Calculated properties

We ran r²SCAN on D022 NbAl<sub>3</sub> and found that its cell volume per atom is 16 A^3/atom.
We ran r²SCAN on perovskite KMgF3 (Pm-3m) (on the r2SCAN+D4 structure) and found that its high-frequency dielectric constant is 2.03. Experimentally, it has an electronic permittivity of 1.85 (single crystal, infrared reflectivity at room temperature).